Relaxed structures from a DFT study of interstitial Mo in ZrSiO4 (I41/amd)

They can include metastable forms and reference structures, such as a clean host or a free molecule. Learned potentials proposed many of the starting structures, and made any amorphous part.

A periodic cell (MoO168Si42Zr42, charge -2), relaxed in r2SCAN with forces of up to 0.12 eV/Å left:
253
Lattice="-13.2452 0 5.988 -6.6226 -13.2452 0 3.3113 3.3113 14.9701" pbc="T T T"
O -4.506 -8.245 0.273
Si -3.305 -4.959 0.75
O -6.766 -10.281 1.189
O -7.061 -12.788 1.273
O -9.951 -12.792 1.828
O -3.3 -6.178 1.818
O -3.317 -3.742 1.826
Si -6.617 -4.954 2.242
Zr -3.319 -1.643 2.243
Si -6.809 -11.478 2.255
O -5.398 -8.268 2.643
O -7.839 -8.239 2.684
O -1.243 -1.715 2.696
O -5.41 -1.641 2.669
O -5.496 -11.589 3.248
O -12.048 -11.582 3.318
O -7.834 -4.953 3.317
O -5.397 -4.967 3.313
O -7.925 -11.465 3.407
Si -6.603 -8.266 3.732
Zr -3.301 -4.983 3.733
Zr -9.926 -4.939 3.749
Si -6.626 -1.648 3.744
Zr -10 -11.579 3.767
O -9.945 -9.483 4.167
O -3.304 -7.067 4.162
O -9.928 -7.04 4.173
O -3.322 -2.884 4.172
O -9.955 -2.841 4.177
O -3.317 -0.438 4.171
O -13.255 -9.489 4.798
O -6.593 -9.49 4.806
O -13.224 -7.05 4.806
O -6.599 -7.051 4.812
O -6.6 -2.875 4.806
O -6.628 -0.431 4.817
O -0.012 -0.444 4.8
Zr -13.349 -11.588 5.25
Zr -6.645 -11.592 5.25
Si -9.93 -8.266 5.237
Zr -13.237 -4.966 5.24
Zr -6.608 -4.959 5.236
Si -3.312 -1.662 5.238
Si -9.913 -1.601 5.243
O -15.42 -11.602 5.622
O -11.194 -11.586 5.672
O -8.743 -11.6 5.692
O -11.139 -4.964 5.664
O -8.7 -4.97 5.659
O -4.52 -4.977 5.66
O -2.081 -4.978 5.66
O -11.147 -8.279 6.31
O -8.703 -8.284 6.302
O -4.52 -8.288 6.299
O -15.312 -8.229 6.296
O -8.674 -1.698 6.283
O -4.527 -1.66 6.313
O -2.091 -1.656 6.311
O -11.132 -1.621 6.334
Si -16.81 -11.498 6.598
Si -9.974 -11.597 6.743
Zr -13.24 -8.282 6.731
Zr -6.61 -8.275 6.725
Si -9.917 -4.986 6.736
Si -3.3 -4.976 6.732
Zr -13.294 -1.681 6.724
Zr -6.617 -1.65 6.745
O -13.244 -3.784 7.138
O -13.269 -10.37 7.151
O -6.633 -10.369 7.155
O -13.225 -6.204 7.163
O -6.615 -6.188 7.157
O -6.592 -3.756 7.151
O -6.619 0.435 7.173
O -0.015 0.435 7.159
Mo -11.564 0.199 7.587
O -9.95 -10.375 7.812
O -16.472 -10.335 7.766
O -9.922 -6.219 7.793
O -3.302 -6.196 7.803
O -9.898 -3.798 7.828
O -3.297 -3.756 7.804
O -3.329 0.428 7.814
O -9.452 0.359 7.92
Si -13.246 -11.583 8.234
Si -6.634 -11.588 8.228
Zr -16.542 -8.311 8.215
Zr -9.926 -8.293 8.23
Zr -3.307 -8.294 8.214
Si -13.232 -4.98 8.23
Si -6.604 -4.968 8.23
Zr -3.294 -1.662 8.228
Zr -9.841 -1.694 8.303
O -5.403 -8.273 8.642
O -14.446 -8.272 8.655
O -12.009 -8.291 8.659
O -7.836 -8.277 8.65
O -12.019 -1.809 8.729
O -7.751 -1.723 8.665
O -5.345 -1.657 8.677
O -1.206 -1.645 8.651
O -12.007 -11.588 9.29
O -14.452 -4.97 9.303
O -12.015 -4.974 9.309
O -7.82 -4.975 9.306
O -5.383 -4.968 9.298
O -1.229 1.659 9.3
O 1.211 1.656 9.292
O -14.406 -11.517 9.361
Zr -16.526 -11.663 9.604
Si -13.231 -8.28 9.726
Si -6.616 -8.274 9.725
Zr -9.916 -4.984 9.724
Zr -3.295 -4.986 9.735
Si -13.268 -1.699 9.749
Si -6.561 -1.669 9.747
Si 0.011 -1.63 9.724
Zr -3.32 1.649 9.73
O -16.555 -9.518 10.128
O -9.917 -7.069 10.149
O -3.297 -7.075 10.145
O -9.917 -9.504 10.158
O -9.876 -2.929 10.214
O -3.28 -2.884 10.159
O -9.916 -0.477 10.231
O -3.29 -0.441 10.156
O -13.215 -9.487 10.812
O -6.628 -9.501 10.783
O -13.233 -7.058 10.797
O -6.613 -7.05 10.789
O -13.279 -2.892 10.848
O -6.575 -2.882 10.823
O -6.6 -0.441 10.809
O 0.004 -0.412 10.794
Zr -13.259 -11.583 11.224
Si -16.549 -8.307 11.202
Si -9.91 -8.283 11.228
Si -3.324 -8.308 11.217
Zr -13.237 -4.976 11.229
Zr -6.604 -4.971 11.229
Si -3.294 -1.66 11.226
Zr -0.005 1.677 11.226
Si -9.917 -1.699 11.268
O -17.811 -11.622 11.629
O -15.337 -11.612 11.649
O -4.511 -4.962 11.635
O -4.533 1.652 11.646
O 2.082 1.658 11.64
O -11.145 -4.978 11.656
O -8.697 -4.986 11.655
O -2.067 -4.986 11.659
O -2.097 1.655 11.652
O -4.557 -8.304 12.248
O -15.329 -8.295 12.28
O -11.138 -8.274 12.292
O -8.697 -8.276 12.302
O -11.151 -1.701 12.321
O -8.697 -1.683 12.339
O -4.515 -1.651 12.298
O -2.078 -1.64 12.3
Zr -13.236 -8.281 12.712
Zr -6.569 -8.266 12.74
Si -9.92 -4.97 12.72
Si -3.3 -4.977 12.723
Zr -13.241 -1.659 12.726
Zr -6.605 -1.651 12.733
Zr 0.009 -1.627 12.722
Si -9.957 1.636 12.683
Si -3.318 1.658 12.721
O -13.244 -10.368 13.148
O -6.645 -10.364 13.143
O -13.241 -6.187 13.143
O -6.614 -6.164 13.143
O -0.018 0.451 13.144
O -13.239 -3.746 13.154
O -6.61 -3.734 13.152
O -6.621 0.436 13.154
O -16.575 -10.385 13.761
O -9.947 -10.366 13.79
O -9.924 -6.185 13.795
O -3.36 -6.167 13.806
O -9.917 -3.751 13.795
O -3.301 -3.726 13.769
O -9.95 0.426 13.781
O -3.32 0.441 13.796
Zr -9.914 -8.273 14.213
Si -13.237 -4.968 14.215
Si -6.608 -4.952 14.222
Zr -9.918 -1.654 14.229
Zr -3.298 -1.646 14.218
Si -6.629 1.658 14.221
Si -0.034 1.667 14.219
Zr -3.125 -8.321 14.345
O -14.462 -8.28 14.619
O -12.019 -8.265 14.621
O -5.413 -8.244 14.615
O -12.014 -1.64 14.647
O -7.848 -8.27 14.656
O -7.827 -1.638 14.66
O -5.391 -1.639 14.651
O -1.216 -1.626 14.651
O -14.457 -4.96 15.283
O -12.012 -4.956 15.277
O -7.831 -4.956 15.289
O -5.401 -4.918 15.302
O 1.163 1.642 15.302
O -7.854 1.658 15.284
O -5.411 1.658 15.293
O -1.257 1.667 15.286
Si -13.241 -8.271 15.69
Si -6.607 -8.266 15.709
Zr -9.912 -4.958 15.711
Zr -3.295 -4.939 15.679
Si -6.607 -1.634 15.73
Zr -9.944 1.66 15.694
Zr -3.329 1.668 15.722
O -16.578 -9.507 16.095
O -9.942 -9.49 16.135
O -9.933 -7.045 16.137
O -9.907 -2.859 16.132
O -3.307 -2.853 16.131
O -9.928 -0.427 16.142
O -3.309 -0.419 16.147
O -13.231 -9.495 16.745
O -13.246 -7.035 16.742
O -6.623 -7.044 16.788
O -6.612 -2.852 16.801
O -13.237 -2.847 16.78
O -6.612 -0.413 16.8
Si -9.938 -8.268 17.203
Zr -6.602 -4.956 17.215
Zr -13.208 -4.924 17.195
Si -9.921 -1.646 17.213
Zr -6.639 1.691 17.228
O -8.686 -4.964 17.639
O -11.099 -4.892 17.588
O -8.73 1.671 17.626
O -4.539 1.664 17.647
O -15.332 -8.375 18.232
O -11.156 -8.264 18.267
O -11.146 -1.654 18.277
O -8.703 -1.649 18.285
Zr -13.249 -8.176 18.666
Si -9.915 -4.954 18.7
Si -9.945 1.659 18.706
O -12.997 -6.04 19.002
O -13.251 -3.674 19.134
O -6.64 2.917 19.125
O -9.939 0.417 19.754
O -9.963 2.857 19.794
Si -13.202 -4.925 20.173
O -14.381 -7.527 20.292
O -12.02 -1.64 20.632

A periodic cell (MoO168Si42Zr42, charge +6), relaxed in r2SCAN with forces of up to 0.13 eV/Å left:
253
Lattice="-13.2452 0 5.988 -6.6226 -13.2452 0 3.3113 3.3113 14.9701" pbc="T T T"
O -4.561 -8.216 0.383
Si -3.313 -5.017 0.715
O -6.446 -10.313 1.081
O -6.81 -12.909 1.326
O -9.589 -12.802 1.777
O -3.305 -6.195 1.836
O -3.324 -3.808 1.81
Si -5.36 -10.283 2.239
Si -6.609 -4.937 2.238
Zr -3.463 -1.853 2.166
O -7.848 -8.259 2.62
O -1.202 -1.747 2.645
O -5.408 -1.592 2.68
Mo -1.266 0.296 2.679
O -5.423 -8.683 2.762
O -12.078 -11.646 3.316
O -7.97 -11.34 3.32
O -7.827 -4.94 3.307
O -5.379 -4.928 3.3
O -5.38 -11.36 3.411
Zr -9.928 -4.924 3.731
Si -6.653 -1.629 3.739
Si -6.739 -8.277 3.778
Zr -3.316 -4.975 3.789
Zr -10.177 -11.364 3.905
O -3.036 -0.355 4.045
O -3.333 -7.09 4.142
O -9.922 -7.006 4.148
O -3.296 -2.815 4.13
O -9.949 -9.402 4.204
O -9.921 -2.858 4.158
O -0.172 -0.249 4.256
O -6.554 -7.03 4.748
O -13.223 -9.533 4.814
O -13.262 -7.103 4.824
O -6.601 -2.849 4.802
O -6.656 -0.41 4.808
O -6.77 -9.47 4.872
Zr -13.236 -5.044 5.204
Zr -6.626 -4.929 5.22
Si -9.888 -1.639 5.219
Si -3.212 -1.583 5.198
Zr -13.339 -11.595 5.285
Si -9.924 -8.166 5.271
Zr -6.577 -11.461 5.352
O -2.093 -4.952 5.647
O -4.522 -4.949 5.639
O -17.861 -11.781 5.653
O -11.187 -11.555 5.719
O -8.735 -11.552 5.662
O -15.399 -11.531 5.726
O -11.159 -4.966 5.663
O -8.711 -4.96 5.651
O -4.47 -1.519 6.216
O -15.361 -8.344 6.338
O -4.549 -8.34 6.267
O -11.146 -8.234 6.322
O -8.695 -8.198 6.318
O -11.121 -1.629 6.284
O -8.689 -1.638 6.314
O -2.002 -1.6 6.271
Zr -13.166 -1.85 6.599
Si -16.647 -11.717 6.702
Zr -13.205 -8.304 6.725
Si -9.931 -4.971 6.726
Si -3.313 -4.951 6.728
Zr -6.581 -1.648 6.715
Si -9.923 -11.569 6.779
Zr -6.615 -8.223 6.782
O -6.622 -6.161 7.126
O -13.262 -3.814 7.131
O -6.614 -3.726 7.136
O 0.002 0.422 7.079
O -13.263 -10.375 7.17
O -6.595 -10.388 7.182
O -13.262 -6.237 7.166
O -6.651 0.441 7.16
O -17.001 -10.386 7.716
O -9.921 -10.344 7.823
O -9.94 -6.179 7.812
O -3.324 -6.179 7.782
O -9.926 -3.747 7.793
O -3.309 -3.712 7.774
O -3.295 0.446 7.815
O -9.947 0.439 7.874
Si -13.239 -11.594 8.243
Zr -3.306 -8.275 8.215
Zr -16.411 -8.176 8.233
Si -13.252 -5.024 8.233
Si -6.628 -4.946 8.213
Zr -9.856 -1.714 8.229
Zr -3.305 -1.635 8.234
Si 0.01 1.601 8.235
Zr -9.919 -8.26 8.258
O -5.402 -8.266 8.639
O -11.993 -1.8 8.584
O -5.387 -1.642 8.618
O -14.431 -8.304 8.655
O -12.009 -8.304 8.654
O -7.828 -8.275 8.65
O -7.82 -1.655 8.651
O -1.207 -1.673 8.686
O -14.489 -11.558 9.286
O -12.026 -11.6 9.309
O -14.475 -4.953 9.302
O -12.042 -4.96 9.308
O -7.85 -4.959 9.284
O -5.412 -4.959 9.278
O -1.213 1.609 9.291
O 1.228 1.593 9.297
Zr -9.921 -11.58 9.741
Si -13.205 -8.307 9.739
Si -6.612 -8.284 9.726
Zr -9.931 -4.987 9.73
Zr -3.33 -4.952 9.702
Si -13.137 -1.821 9.684
Si -6.594 -1.653 9.718
Si 0.005 -1.675 9.778
Zr -16.462 -11.693 9.863
O -16.496 -9.529 10.099
O -3.329 -7.045 10.125
O -3.321 -2.859 10.134
O -3.303 -0.427 10.142
O -9.917 -9.496 10.165
O -9.934 -7.063 10.16
O -9.943 -2.898 10.154
O -9.974 -0.482 10.172
O -13.236 -9.52 10.805
O -6.617 -9.508 10.792
O -13.246 -7.074 10.788
O -6.627 -7.067 10.798
O -6.604 -2.871 10.787
O -6.622 -0.428 10.782
O 0.008 -0.45 10.829
O -13.207 -2.827 10.884
Si -16.553 -8.325 11.209
Si -9.935 -8.28 11.239
Si -3.339 -8.267 11.181
Zr -13.235 -5.03 11.241
Zr -6.647 -4.964 11.198
Si -3.311 -1.646 11.215
Zr -6.572 1.643 11.249
Zr 0.006 1.643 11.222
Si -9.951 -1.704 11.252
O -8.731 -4.97 11.642
O -4.565 -4.952 11.61
O -2.111 -4.932 11.627
O -4.512 1.666 11.649
O 2.09 1.666 11.648
O -17.758 -11.627 11.693
O -15.327 -11.643 11.677
O -11.17 -4.979 11.653
O -2.073 1.676 11.651
O -15.342 -8.294 12.28
O -11.159 -8.28 12.305
O -8.72 -8.278 12.32
O -4.541 -8.27 12.283
O -8.734 -1.68 12.312
O -11.208 -1.627 12.281
O -4.532 -1.63 12.288
O -2.095 -1.65 12.297
Zr -13.248 -8.307 12.727
Zr -6.648 -8.281 12.684
Si -9.944 -4.973 12.723
Si -3.345 -4.928 12.66
Zr -6.621 -1.663 12.706
Zr -0.002 -1.674 12.725
Si -3.292 1.68 12.718
Si -9.909 1.628 12.776
Zr -13.227 -1.757 12.872
O -13.251 -10.386 13.144
O -13.26 -6.216 13.135
O -6.673 -6.205 13.145
O -6.648 -3.75 13.127
O -6.615 0.423 13.142
O -6.584 -10.355 13.165
O -13.255 -3.795 13.173
O 0.002 0.429 13.153
O -3.34 -6.144 13.742
O -16.547 -10.379 13.804
O -9.932 -10.357 13.802
O -9.935 -6.188 13.803
O -9.967 -3.748 13.79
O -3.369 -3.719 13.759
O -9.923 0.409 13.827
O -3.303 0.46 13.79
Zr -3.325 -8.219 14.114
Zr -9.962 -8.27 14.227
Si -13.263 -5.025 14.238
Si -6.688 -4.968 14.188
Zr -9.906 -1.67 14.249
Zr -3.315 -1.601 14.185
Si -6.637 1.64 14.215
Si 0.019 1.655 14.207
O -14.475 -8.282 14.631
O -12.035 -8.279 14.645
O -7.831 -1.654 14.637
O -5.385 -1.653 14.641
O -1.226 -1.682 14.641
O -7.833 -8.344 14.694
O -5.349 -8.161 14.669
O -12.025 -1.683 14.681
O -14.484 -4.994 15.295
O -12.046 -5.002 15.307
O -7.873 -4.957 15.298
O -5.459 -4.986 15.266
O -7.847 1.643 15.293
O 1.222 1.604 15.313
O -5.416 1.653 15.286
O -1.215 1.669 15.293
Zr -3.419 -4.856 15.571
Si -13.262 -8.278 15.707
Si -6.595 -8.163 15.681
Zr -9.973 -4.969 15.714
Si -6.611 -1.633 15.702
Zr -9.928 1.649 15.727
Zr -3.37 1.673 15.684
O -16.576 -9.496 16.121
O -9.932 -2.889 16.144
O -3.289 -0.417 16.127
O -9.979 -9.503 16.153
O -9.949 -7.061 16.155
O -3.275 -2.88 16.166
O -9.921 -0.445 16.161
O -13.262 -9.494 16.784
O -13.269 -7.069 16.796
O -13.248 -2.898 16.819
O -6.607 -2.858 16.772
O -6.623 -0.424 16.785
O -6.704 -7.064 16.85
Si -10.006 -8.281 17.212
Zr -13.272 -4.982 17.228
Zr -6.681 -4.884 17.193
Si -9.93 -1.671 17.219
Zr -6.63 1.663 17.201
O -8.726 -4.975 17.648
O -8.707 1.699 17.646
O -4.533 1.653 17.62
O -11.179 -5.004 17.654
O -15.375 -8.261 18.265
O -11.193 -8.259 18.317
O -11.146 -1.685 18.298
O -8.708 -1.691 18.291
Zr -13.284 -8.283 18.668
Si -9.955 -5 18.709
Si -9.936 1.68 18.693
O -6.573 2.896 19.128
O -13.341 -6.219 19.183
O -13.251 -3.77 19.16
O -9.905 0.416 19.74
O -9.961 2.865 19.823
Si -13.291 -4.982 20.234
O -12.016 -1.687 20.634

A periodic cell (MoO168Si42Zr42, charge -1, atomic moments summing to 0.9 μB), relaxed in r2SCAN with forces of up to 0.14 eV/Å left:
253
Lattice="-13.2452 0 5.988 -6.6226 -13.2452 0 3.3113 3.3113 14.9701" pbc="T T T"
O -4.508 -8.263 0.272
Si -3.3 -4.959 0.746
O -6.722 -10.305 1.161
O -7.039 -12.789 1.27
O -9.942 -12.792 1.826
O -3.296 -6.182 1.812
O -3.312 -3.744 1.825
Si -6.829 -11.479 2.247
Si -6.613 -4.951 2.244
Zr -3.327 -1.647 2.246
O -5.389 -8.271 2.64
O -7.828 -8.258 2.677
O -1.245 -1.717 2.688
O -5.411 -1.639 2.669
O -5.471 -11.622 3.188
O -12.042 -11.582 3.317
O -5.393 -4.966 3.314
O -7.83 -4.95 3.319
O -7.916 -11.449 3.412
Si -6.595 -8.271 3.73
Zr -3.298 -4.975 3.732
Si -6.623 -1.647 3.748
Zr -9.997 -11.576 3.769
Zr -9.92 -4.942 3.75
O -9.941 -9.484 4.167
O -3.3 -7.064 4.153
O -9.918 -7.04 4.171
O -3.316 -2.88 4.171
O -9.96 -2.838 4.191
O -3.308 -0.433 4.168
O -13.246 -9.49 4.799
O -6.572 -9.501 4.798
O -13.225 -7.052 4.807
O -6.596 -7.058 4.811
O -6.596 -2.873 4.811
O -6.619 -0.43 4.822
O 0.001 -0.441 4.78
Zr -13.32 -11.588 5.247
Si -9.922 -8.266 5.237
Zr -13.234 -4.971 5.236
Zr -6.603 -4.96 5.236
Si -3.301 -1.657 5.237
Zr -6.64 -11.594 5.26
Si -9.899 -1.603 5.252
O -15.391 -11.606 5.624
O -11.178 -11.585 5.673
O -8.728 -11.6 5.695
O -11.136 -4.963 5.667
O -8.696 -4.967 5.659
O -4.515 -4.974 5.657
O -2.075 -4.975 5.657
O -11.139 -8.275 6.31
O -8.694 -8.287 6.299
O -4.515 -8.282 6.295
O -15.313 -8.247 6.302
O -8.667 -1.695 6.299
O -4.515 -1.655 6.313
O -2.077 -1.651 6.307
O -11.121 -1.581 6.353
Si -16.738 -11.533 6.611
Si -9.958 -11.596 6.747
Zr -13.229 -8.283 6.728
Zr -6.605 -8.273 6.726
Si -9.913 -4.984 6.736
Si -3.295 -4.971 6.729
Zr -13.316 -1.701 6.716
Zr -6.596 -1.649 6.747
O -13.245 -3.787 7.134
O -13.254 -10.369 7.152
O -6.619 -10.371 7.151
O -13.224 -6.206 7.162
O -6.61 -6.186 7.156
O -6.588 -3.752 7.152
O -6.603 0.436 7.176
O 0.003 0.437 7.153
Mo -11.545 0.172 7.63
O -16.506 -10.362 7.783
O -9.94 -10.372 7.813
O -9.915 -6.214 7.796
O -3.296 -6.19 7.799
O -9.898 -3.79 7.826
O -3.289 -3.751 7.8
O -3.316 0.431 7.817
O -9.441 0.396 7.917
Si -13.225 -11.581 8.234
Si -6.622 -11.587 8.228
Zr -16.539 -8.303 8.21
Zr -9.918 -8.292 8.23
Zr -3.306 -8.284 8.208
Si -13.228 -4.984 8.23
Si -6.6 -4.966 8.229
Zr -3.279 -1.657 8.229
Zr -9.81 -1.701 8.317
O -5.398 -8.271 8.639
O -1.193 -1.641 8.65
O -14.445 -8.281 8.654
O -12.007 -8.289 8.657
O -7.829 -8.276 8.651
O -12.031 -1.833 8.7
O -7.736 -1.712 8.671
O -5.33 -1.655 8.677
O -11.993 -11.585 9.296
O -14.448 -4.969 9.301
O -12.01 -4.972 9.305
O -7.816 -4.971 9.305
O -5.378 -4.964 9.296
O -1.216 1.661 9.298
O 1.222 1.658 9.295
O -14.389 -11.511 9.363
Zr -16.482 -11.627 9.645
Si -13.227 -8.281 9.725
Si -6.61 -8.271 9.724
Zr -9.911 -4.985 9.727
Zr -3.29 -4.973 9.727
Si -13.269 -1.707 9.741
Si 0.022 -1.629 9.726
Zr -3.303 1.653 9.733
Si -6.541 -1.663 9.751
O -16.545 -9.508 10.13
O -9.916 -7.065 10.148
O -3.308 -7.065 10.14
O -9.913 -9.501 10.157
O -9.861 -2.916 10.208
O -3.272 -2.877 10.157
O -9.915 -0.467 10.213
O -3.279 -0.435 10.158
O -13.211 -9.485 10.814
O -6.612 -9.495 10.788
O -13.231 -7.058 10.794
O -6.601 -7.05 10.793
O -13.272 -2.892 10.844
O -6.565 -2.876 10.825
O -6.587 -0.434 10.809
O 0.016 -0.409 10.794
Zr -13.233 -11.579 11.234
Si -16.543 -8.293 11.203
Si -9.911 -8.28 11.226
Si -3.323 -8.297 11.206
Zr -13.23 -4.976 11.228
Zr -6.603 -4.966 11.225
Si -3.286 -1.655 11.226
Zr 0.002 1.678 11.226
Si -9.909 -1.686 11.265
O -17.795 -11.613 11.611
O -15.33 -11.603 11.644
O -4.51 -4.95 11.631
O -4.521 1.658 11.649
O -11.138 -4.971 11.653
O -8.692 -4.981 11.653
O -2.065 -4.975 11.654
O -2.085 1.664 11.654
O 2.091 1.68 11.653
O -15.323 -8.287 12.278
O -11.136 -8.27 12.291
O -8.695 -8.272 12.298
O -4.531 -8.297 12.279
O -11.144 -1.691 12.314
O -8.689 -1.665 12.334
O -4.506 -1.646 12.3
O -2.072 -1.639 12.301
Zr -13.23 -8.276 12.712
Zr -6.586 -8.263 12.733
Si -9.914 -4.965 12.72
Si -3.298 -4.959 12.714
Zr -13.233 -1.662 12.724
Zr -6.596 -1.646 12.736
Zr 0.014 -1.626 12.719
Si -9.951 1.643 12.685
Si -3.307 1.664 12.724
O -6.639 -10.358 13.147
O -13.235 -6.184 13.143
O -6.608 -6.163 13.141
O -0.016 0.456 13.142
O -13.24 -10.364 13.15
O -13.231 -3.746 13.154
O -6.605 -3.731 13.153
O -6.615 0.442 13.154
O -16.57 -10.377 13.759
O -9.94 -10.36 13.792
O -9.92 -6.18 13.795
O -3.353 -6.161 13.789
O -9.91 -3.743 13.792
O -3.294 -3.724 13.776
O -9.946 0.433 13.777
O -3.313 0.447 13.797
Zr -9.918 -8.268 14.211
Si -13.231 -4.967 14.218
Si -6.603 -4.951 14.221
Zr -9.911 -1.65 14.231
Zr -3.292 -1.636 14.218
Si -6.623 1.663 14.223
Si -0.037 1.67 14.216
Zr -3.196 -8.272 14.27
O -14.462 -8.279 14.62
O -12.018 -8.266 14.624
O -5.413 -8.234 14.617
O -12.005 -1.638 14.645
O -1.211 -1.628 14.648
O -7.844 -8.269 14.652
O -7.821 -1.631 14.661
O -5.385 -1.633 14.652
O -14.453 -4.958 15.282
O -12.003 -4.953 15.278
O -7.824 -4.954 15.291
O -5.391 -4.927 15.299
O 1.166 1.645 15.297
O -7.849 1.664 15.286
O -5.407 1.664 15.297
O -1.253 1.67 15.289
Si -13.241 -8.269 15.691
Si -6.611 -8.263 15.711
Zr -9.907 -4.953 15.71
Zr -3.292 -4.929 15.686
Si -6.601 -1.629 15.731
Zr -9.936 1.663 15.696
Zr -3.327 1.67 15.721
O -16.581 -9.5 16.095
O -9.94 -9.487 16.135
O -9.927 -7.044 16.135
O -9.903 -2.854 16.134
O -3.302 -2.852 16.134
O -9.921 -0.419 16.145
O -3.306 -0.416 16.148
O -13.242 -7.033 16.742
O -13.233 -9.492 16.75
O -6.618 -7.043 16.79
O -13.228 -2.846 16.782
O -6.604 -2.85 16.801
O -6.607 -0.409 16.805
Si -9.935 -8.265 17.203
Zr -6.599 -4.951 17.216
Zr -13.206 -4.923 17.19
Si -9.915 -1.641 17.214
Zr -6.632 1.692 17.229
O -8.683 -4.961 17.638
O -11.101 -4.902 17.595
O -8.719 1.682 17.63
O -4.538 1.667 17.654
O -15.333 -8.349 18.225
O -11.15 -8.262 18.27
O -11.139 -1.645 18.28
O -8.698 -1.643 18.288
Zr -13.242 -8.182 18.658
Si -9.911 -4.956 18.699
Si -9.931 1.675 18.71
O -13.032 -6.055 19.012
O -13.24 -3.681 19.136
O -6.636 2.922 19.143
O -9.934 0.435 19.763
O -9.92 2.875 19.81
Si -13.202 -4.929 20.175
O -14.38 -7.635 20.312
O -12.015 -1.638 20.629
